DFT results

crystal, space group, method, mean atomic volume [Å³/atom], observed
MoO2F, Cm, r2SCAN+U, 14.5, -
YbAg, Pm-3m, DFT-r2SCAN, 23.7, volume 24.89 Å³/atom (diffraction)